DFT results

Compound & Space group & Case & Functional & Remark & Result & measured \\
\hline
Pb$_{3}$Sn$_{3}$S$_{2}$Se$_{4}$ & P-3m1, trigonal & - & PET-OMAD-S (machine-learned potential) & without LO-TO splitting & highest zone-center phonon 209 cm-1 & - \\
La$_{3}$ScO & Pm-3m, cubic & - & PET-OMAD-S (machine-learned potential) & - & shear modulus (Hill average) 16.22 GPa; Young's modulus (Hill average) 44.24 GPa; elastic constant C11 83.01 GPa; elastic constant C12 39.64 GPa; elastic constant C44 13.34 GPa; Poisson's ratio (Hill average) 0.364 & - \\
geikielite (MgTiO$_{3}$) & R-3, rhombohedral & under uniaxial strain of -3% in the [0001] direction & HSE06 hybrid DFT & - & calculated smallest direct gap 5.285 eV & unstrained MgTiO3 (R-3): band gap = 3.7 eV (298 K) \\
HfNiSi$_{2}$ & Pmn2$_{1}$, orthorhombic & - & HSE06 hybrid DFT & - & density of states within about 0.2 eV of the Fermi level 0.199 states/eV per atom & - \\
Cu$_{4}$SnSiS$_{6}$ & Cm, monoclinic & -1.2% (001) biaxial strain & r2SCAN meta-GGA & - & volume 18.4 Å³/atom & - \\
Cd$_{3}$ZnSe$_{3}$Te & Cm, monoclinic & - & r2SCAN meta-GGA & - & formation energy -0.70 eV/atom & - \\
Cu3Sn & Pm-3m & - & TPSS & - & volume 14.0 Å³/atom & Cu3Sn (Cmcm): volume = 14.29 Å³/atom (293 K, diffraction) \\
YTiSe & P4/nmm, tetragonal & - & MACE-MPA-0 (machine-learned potential) & - & shear modulus (Hill average) 41.43 GPa; Young's modulus (Hill average) 104.2 GPa; elastic constant C11 115.8 GPa; elastic constant C12 70.52 GPa; elastic constant C13 44.28 GPa; elastic constant C33 100.8 GPa & - \\
YZrSn$_{4}$ & F-43m, cubic & - & rSCAN & doubtful: it includes the strain energy of another functional's geometry & formation energy 0.07 eV/atom & - \\
ZnGa$_{4}$As$_{4}$S & R3m, rhombohedral & - & GAM & doubtful: the gap is so narrow that the bands may be inverted & electron effective mass 0.03 m_e & - \\
ordered La$_{3}$As$_{1.5}$P$_{0.5}$ & Cm, monoclinic & under uniaxial strain of +1% in the [100] direction & HISS & - & density of states within about 0.2 eV of the Fermi level 0.425 states/eV per atom; energy relative to the unstrained cell 0.613 meV/atom; uniaxial stress, positive in tension 0.578 GPa & - \\
CaMg$_{3}$Se$_{4}$ & Pm-3m, cubic & - & DFT-LDA & - & electron effective mass 0.27 m_e & - \\